Computed values

Task: estimate the r2SCAN+U result for NaMnSbO3 (P-1, #2).
Answer: cell volume per atom 15.3 Å³ per atom

Q: What does DFT-PBE give for LaAu3 (P63/mmc)?
A: The cell volume per atom is 23.0 Å³ per atom.

Q: What does DFT (r2SCAN) give for BaInO2Cl (P63/mmc, #194)?
A: The cell volume per atom is 22.8 Å³ per atom.

Task: estimate the r2SCAN+rVV10 result for FrCaI3 (Cmcm, #63).
Answer: cell volume per atom 43.9 Å³ per atom

In the lab, Na2S2O7 (P-1) shows a volume of 12.47 Å³/atom (diffraction).
Q: What does DFT-PBEsol give for Na2S2O7 (sodium disulfate) (P1, #1)?
A: The cell volume per atom is 16.1 Å³ per atom.

Q: What does r2SCAN+rVV10 give for Ge2SiO6 (C2, #5)?
A: The cell volume per atom is 12.9 Å³ per atom.

Task: estimate the DFT (r2SCAN) result for MnThTe3 (Cmcm, #63).
Answer: cell volume per atom 30.0 Å³ per atom

In the lab, Li2UMo2O10 (P-1) shows a volume of 15.17 Å³/atom (diffraction).
Task: estimate the DFT (r2SCAN) result for Li2UMo2O10 (P-1).
Answer: cell volume per atom 15.2 Å³ per atom

Task: estimate the DFT (r2SCAN) result for YNi3B (Pm-3m, #221).
Answer: cell volume per atom 12.7 Å³ per atom

Task: estimate the DFT (r2SCAN) result for Na2Ni3Fe2O10 (C2, #5).
Answer: cell volume per atom 11.6 Å³ per atom

Measurements on V6O13 (C2/m) find a volume of 11.49 Å³/atom (diffraction).
Q: What does DFT (r2SCAN) give for V6O13 (C2/m)?
A: The cell volume per atom is 11.4 Å³ per atom.

When GdPd3B (Pm-3m) is measured, the volume is 14.25 Å³/atom (diffraction).
Q: What does DFT (r2SCAN) give for GdPd3B (Pm-3m, #221)?
A: The cell volume per atom is 16.0 Å³ per atom.

Q: What does DFT (r2SCAN) give for Na2PdF4 (P21/c, #14)?
A: The cell volume per atom is 13.4 Å³ per atom.

Task: estimate the DFT (r2SCAN) result for CePt4Al4 (P4/nmm).
Answer: cell volume per atom 17.0 Å³ per atom

Q: What does DFT-PBE give for GdNiZn (P-62m, #189)?
A: The cell volume per atom is 18.4 Å³ per atom.

Q: What does r2SCAN+rVV10 give for CrGe3Te2 (R-3m, #166)?
A: The cell volume per atom is 25.0 Å³ per atom.

Q: What does DFT (r2SCAN) give for K2RuSbO6 (R-3, #148)?
A: The cell volume per atom is 15.0 Å³ per atom.

Task: estimate the DFT (r2SCAN) result for Rh2ZrAl (Fm-3m, #225).
Answer: cell volume per atom 15.6 Å³ per atom

Q: What does r2SCAN+U give for CaMn4O8 (Pmmn, #59)?
A: The cell volume per atom is 12.6 Å³ per atom.

Q: What does DFT (r2SCAN) give for SrAlTaO5 (C2/c, #15)?
A: The cell volume per atom is 13.3 Å³ per atom.

Q: What does HSEsol give for KHgSb (P63/mmc)?
A: The cell volume per atom is 33.9 Å³ per atom.

Measurements on LuAuSi (P-6m2) find a volume of 18.79 Å³/atom (diffraction).
Task: estimate the DFT (r2SCAN) result for LuAuSi (P63mc, #186) (no spin).
Answer: cell volume per atom 19.2 Å³ per atom

Q: What does r2SCAN+rVV10 give for LaSeBr (Pbca, #61)?
A: The cell volume per atom is 31.4 Å³ per atom.

Q: What does DFT (r2SCAN) give for VCrGeC (P63mc, #186)?
A: The cell volume per atom is 11.9 Å³ per atom.